K2NiF4-type C2S, Ir substitutional on Ca (Ir_Ca), 1 in 10; rMS-RPBEl (remark: doubtful: it includes the strain energy of another functional's geometry); substitution energy 9.29 eV
rhombohedral Cd2Zn3S2Te3 (#160); DD-RSH-CAM; calculated widest gap near the Fermi level 1.241 eV; calculated gap between filled and empty levels 1.241 eV
cubic FePd7 (#225), neutral Fe vacancy (V_Fe), 32-atom cell, Fe-rich; r2SCAN; formation energy 1.37 eV
AgCuAl2S4 (I-42m), (100) surface, 8.0 Å film; r2SCAN+D3(BJ)-ATM; ionization potential 6.05 eV
LuVO4 (C2/c), Y substituting for V, 1 in 4; HSE06; calculated widest gap near the Fermi level 2.163 eV; calculated gap between filled and empty levels 2.163 eV; net spin moment of the cell 2 μB; largest spin moment on one atom 0.702 μB [experiment: undoped LuVO4 (I41/amd): band gap 3.76 eV (optical absorption)]
monoclinic CaMg2Zn9 (#12), (100)-oriented surface, 8.5 Å film; HSEsol (remark: doubtful: it includes the strain energy of another functional's geometry); surface energy 1.07 J/m2
hexagonal SrCaNI (#187), neutral I vacancy (V_I) (next to 6 Sr), 32-atom cell; LDA (remark: doubtful: the moment doesn't fit the electron count, so bands are partly filled on this k-mesh); net spin moment of the cell 0.556 μB; largest spin moment on one atom 0.007 μB
tetragonal TaPtZn2 (#99), (110)-oriented surface, 8.0 Å film; r2SCAN; density of states within about 0.2 eV of the Fermi level 0.496 states/eV per atom